Simulation summary

[DFT (PBEsol)] Co2B (cobalt boride) in I4/mcm, tetragonal: total magnetic moment per atom = 0.6 μ_B/atom [expt.: saturation moment per atom = 0.507 μB (printed per 3d atom)]
[HSE06 hybrid DFT] HfVO4 in Pmmm: total magnetic moment per atom = 0.2 μ_B/atom
[HSE06 hybrid DFT] double perovskite ReFeCa2O6, (010) slab, thickness t = 5.5 Å: total magnetic moment per atom = 0.3 μ_B/atom
[HISS] Fe-Rh-Co-Ga compound FeRhCoGa in F-43m, cubic: total magnetic moment per atom = 1.2 μ_B/atom
[optPBE-vdW] Cs4NiO4 (cesium nickel oxide) in C2/m, monoclinic: total magnetic moment per atom = 0.2 μ_B/atom
[HSE12] FePd2O6 (iron palladium oxide) in P-31m, trigonal, 2D form, 1L: total magnetic moment per atom = 0.2 μ_B/atom
[HISS] MnCs2F2Cl4 in I4/mmm, tetragonal, (100) slab, thickness t = 13.8 Å: total magnetic moment per atom = 0.3 μ_B/atom
[HSE06 hybrid DFT] Fe4Co3 in I4/mmm: total magnetic moment per atom = 2.5 μ_B/atom
[r2SCAN meta-GGA] Fe2Pd8Al in C2/m, (001) surface, 11.6 Å film: total magnetic moment per atom = 0.8 μ_B/atom
[HSE06 hybrid DFT] Sr2TiRuO6 (strontium titanium ruthenium oxide) in Fm-3m, cubic: total magnetic moment per atom = 0.2 μ_B/atom
[r2SCAN meta-GGA] CrGaSe3 (chromium gallium selenide) in P21/m, monoclinic, 2D form, thickness of 2 layers: total magnetic moment per atom = 0.6 μ_B/atom
[EV93] Ti-Co-Al compound TiCo2Al2, (100)-cut slab, ≈11 Å thick, Al → Ru substitution at the outermost Al sites: total magnetic moment per atom = 0.3 μ_B/atom
[vdW-DF-cx] Rh-Ni compound Rh2Ni3, (001)-cut slab, ≈13-Å-thick layer, film plane {110} in the underlying cubic frame, outermost Ni exchanged for Co: total magnetic moment per atom = 0.8 μ_B/atom
[HSE06 hybrid DFT] CaMnSb2 (calcium manganese antimonide) in P4/nmm, tetragonal (remark: not the ground state): total magnetic moment per atom = 1.1 μ_B/atom
[DFT (PBEsol)] Sr2RhCuO6 (strontium rhodium copper oxide), (100)-cut slab, ≈10 Å thick, O → C substitution at the outermost O sites (remark: doubtful): total magnetic moment per atom = 0.1 μ_B/atom
[r2SCAN meta-GGA] Ca2FeMoO6 (calcium iron molybdenum oxide) in P21/c, monoclinic: total magnetic moment per atom = 0.4 μ_B/atom [expt.: saturation moment per atom = 0.37 μB (monoclinic double perovskite, ceramic, SQUID magnetometry)]
[DFT (PBEsol)] Ti-Co compound Ti2Co in I4/mmm, tetragonal, (100) slab, thickness t = 11.8 Å: total magnetic moment per atom = 0.2 μ_B/atom
[r2SCAN+rVV10] MoCo5 in P-62m, (10-10) surface, 3.8 Å film: total magnetic moment per atom = 1.7 μ_B/atom
[DFT (PBEsol)] Ni2PtF8 (nickel platinum fluoride) in C2/m, monoclinic, (001) slab, thickness t = 8.3 Å (remark: not the ground state): total magnetic moment per atom = 0.4 μ_B/atom
[mBEEF] MnFe6Al5, (010) film, about 12 Å thick ({110} on the underlying cubic axes) (remark: doubtful): total magnetic moment per atom = 0.7 μ_B/atom
[DFT (PBEsol)] ZrCoPt2, (100) film, about 8 Å thick ({110} on the underlying tetragonal axes), with Fe for the outermost Co: total magnetic moment per atom = 0.4 μ_B/atom
[DFT (PBEsol)] Co-Ag-Cu compound Co2Ag2Cu in C2/m, monoclinic, (001) slab, thickness t = 16.6 Å: total magnetic moment per atom = 0.7 μ_B/atom
[DFT (PBEsol)] GdRuSi in P4/nmm, (100) surface, 8.3 Å film: total magnetic moment per atom = 2.4 μ_B/atom
[HSE06 hybrid DFT] Rb2CoO3 (rubidium cobalt oxide) in Cmce, orthorhombic (remark: not the ground state): total magnetic moment per atom = 0.8 μ_B/atom